{"formula": "Sn3GeSi8", "sg": "No. 8", "xc": "DFT-PBEsol", "volume per atom [Å³/atom]": 23.4}
{"formula": "Nb3C2", "sg": "No. 194", "xc": "DFT-PBEsol", "volume per atom [Å³/atom]": 13.1}
{"formula": "CdF2", "sg": "No. 152", "xc": "DFT-r2SCAN", "volume per atom [Å³/atom]": 12.9, "expt.": "CdF2 (Fm-3m): volume = 13.03 Å³/atom (diffraction)"}
{"formula": "CuAl2-type CrSb2", "case": "ferromagnetic (100) planes stacked antiferromagnetically", "xc": "DFT-PBE", "volume per atom [Å³/atom]": 20.2, "expt.": "CrSb2 (Pnnm): volume = 22.59 Å³/atom (diffraction)"}
{"formula": "ordered Sn0.25Ge0.75", "sg": "No. 164", "case": "under biaxial strain of +0.8% in the (0001) plane", "xc": "DFT-PBEsol", "volume per atom [Å³/atom]": 26.0}
{"formula": "SiO2", "sg": "No. 63", "case": "under biaxial strain of -0.5% in the (100) plane", "xc": "DFT-r2SCAN", "volume per atom [Å³/atom]": 18.7, "expt.": "unstrained SiO2 (P3221): volume = 12.55 Å³/atom (diffraction)"}
{"formula": "TaC", "sg": "P63mc", "xc": "DFT-r2SCAN", "volume per atom [Å³/atom]": 13.9, "expt.": "TaC (Fm-3m): volume = 11.04 Å³/atom (diffraction)"}
{"formula": "famatinite Cu3SbS4", "case": "under biaxial strain of -0.75% in the (001) plane", "xc": "DFT-r2SCAN", "volume per atom [Å³/atom]": 19.3, "expt.": "unstrained Cu3SbS4 (I-42m): volume = 19.55 Å³/atom (diffraction)"}
{"formula": "ordered Cd0.8Hg0.2S0.4Te0.6", "sg": "No. 8", "xc": "Stillinger-Weber (force field)", "volume per atom [Å³/atom]": 30.0}
{"formula": "B11 TiCu", "case": "uniaxial strain ∥ [100]: +0.8%", "xc": "SevenNet-l3i5 (machine-learned potential)", "volume per atom [Å³/atom]": 14.4, "expt.": "unstrained TiCu (P4/nmm): volume = 14.22 Å³/atom (diffraction)"}
{"formula": "ordered Zr0.5Ti0.5WSi2", "sg": "No. 25", "case": "at 16 GPa", "xc": "PET-OMat-S (machine-learned potential)", "volume per atom [Å³/atom]": 14.4}
{"formula": "alpha-AlAsO4", "xc": "DFT-PBE", "volume per atom [Å³/atom]": 14.6, "expt.": "volume = 13.63 Å³/atom (293 K, diffraction)"}
{"formula": "CsKCr4As4", "sg": "C2/m", "case": "at 4 GPa", "xc": "PET-OMat-S (machine-learned potential)", "volume per atom [Å³/atom]": 19.6}
{"formula": "TiTaCo3Al3", "sg": "Pmm2", "case": "at 1.5 GPa", "xc": "EAM (force field)", "remark": "doubtful: it relaxed to a cell whose proportions differ from the given one's by over 8%", "volume per atom [Å³/atom]": 14.4}
{"formula": "NbRu2IrO8", "sg": "Imm2", "case": "at 2.5 GPa", "xc": "MACE-MPA-0 (machine-learned potential)", "volume per atom [Å³/atom]": 11.2}
{"formula": "ordered Ta0.5Nb0.5N", "sg": "No. 187", "case": "under biaxial strain of +3% in the (11-20) plane", "xc": "r2SCAN+D3(BJ)-ATM", "volume per atom [Å³/atom]": 11.0}
{"formula": "In2GaAl3As6", "sg": "No. 8", "xc": "PET-MAD-S 1.6 (machine-learned potential)", "volume per atom [Å³/atom]": 24.7}
{"formula": "wurtzite InN", "sg": "P63mc", "case": "+3% biaxial strain in the (0001) plane", "xc": "DFT-r2SCAN", "volume per atom [Å³/atom]": 16.2, "expt.": "unstrained InN (P63mc): volume = 15.39 Å³/atom (diffraction)"}
{"formula": "Pb3SSe2", "sg": "No. 71", "xc": "DFT (LDA)", "volume per atom [Å³/atom]": 26.2}
{"formula": "ordered Hg0.5Zn0.5Te", "sg": "No. 160", "xc": "DFT (LDA)", "volume per atom [Å³/atom]": 30.3}
{"formula": "CsTlTiF6", "sg": "No. 156", "case": "uniaxial strain ∥ [11-20]: -3%", "xc": "PET-OMat-S (machine-learned potential)", "volume per atom [Å³/atom]": 19.8}
{"formula": "CdCu5O6", "sg": "No. 8", "xc": "DFT-PBEsol", "volume per atom [Å³/atom]": 11.6}
{"formula": "Zr3VC4", "sg": "No. 221", "case": "under biaxial strain of +2% in the (110) plane", "xc": "DFT-PBEsol", "volume per atom [Å³/atom]": 12.1}
{"formula": "Ba6AgIn", "sg": "No. 187", "xc": "MACE-MPA-0 (machine-learned potential)", "volume per atom [Å³/atom]": 46.2}
{"formula": "Pb3HfTi2O9", "sg": "No. 8", "xc": "DFT (LDA)", "volume per atom [Å³/atom]": 12.6}
{"formula": "hcp Pd", "xc": "DFT-PBEsol", "volume per atom [Å³/atom]": 14.6, "expt.": "Pd (Fm-3m): volume = 14.75 Å³/atom (diffraction)"}
{"formula": "FeCoB", "sg": "Ima2", "case": "-0.75% biaxial strain in the (001) plane", "xc": "PET-OMat-S (machine-learned potential)", "volume per atom [Å³/atom]": 8.8}
{"formula": "Ni2AuAgF7", "sg": "Imma", "xc": "PBE+U", "volume per atom [Å³/atom]": 13.6}
{"formula": "YAg3B", "sg": "No. 221", "xc": "DFT-PBEsol", "volume per atom [Å³/atom]": 17.3}
{"formula": "Ga5AlSb6", "sg": "No. 156", "xc": "DFT-PBEsol", "volume per atom [Å³/atom]": 28.5}
{"formula": "CoNi", "sg": "Pm-3m", "xc": "AM05", "volume per atom [Å³/atom]": 10.6}
{"formula": "spinel MnTi2O4", "case": "uniaxial strain ∥ [001]: +2%", "xc": "PET-OMat-S (machine-learned potential)", "volume per atom [Å³/atom]": 11.6}